Within PBEsol, AsIn in Immm is found to have an atomic volume of 22.6 Å3/atom. Measurements on AsIn (F-43m) find a volume of 27.79 Å³/atom (diffraction).
Within PBEsol, CaO$_6$PbSn$_2$ in P4/mmm is found to have a lattice parameter a of 4.046 Å, a cell parameter along the c axis of 8.095 Å, a ρ of 7.276 g/cm3, a mean nearest-neighbour (NN) spacing of 2.183 Å, a minimum first-shell coordination distance d$_{min}$ of Ca of 2.811 Å and a largest Ca–ligand distance in the first coordination shell of 2.861 Å.
AlCr$_4$CuS$_8$ in F$\bar{4}$3m ((001) biaxial strain, ε$_∥$ = +1.5%, ε$_⊥$ = 0) was studied in PBE0, where its calculated band-gap energy equals 2.30 eV.
Within rev-vdW-DF2, BP in P6$_3$/mmc is found to have a bulk modulus B of 73 GPa. In the lab, BP (F-43m) shows a bulk modulus of 173 GPa.
LuNaS$_2$ in R$\bar{3}$m (shear strain of +3.6% between the [1$\bar{1}$00] and [11$\bar{2}$0] directions) was studied in r2SCAN, where its directionally averaged hole effective mass (harmonic mean) equals 0.555 m_0, its strain energy equals 4.095 meV atom⁻¹ and its tangential stress equals 1.687 GPa.
Within PBE+U, MgHfO3 in P4mm (remark: doubtful) is found to have a directionally averaged hole effective mass (harmonic mean) of 1.724 m_0.
Within PBE+D3(BJ), Ga4S3Se3 in P2/m (on the lattice of Al4S3Se3) is found to have a mean nearest-neighbour (NN) spacing of 2.430 Å and an average Ga-site bond length (6 nearest neighbors) of 2.547 Å.
N$_2$NbTa in Imm2 was studied in revPBE, where its atomic volume equals 11.1 Å3/atom.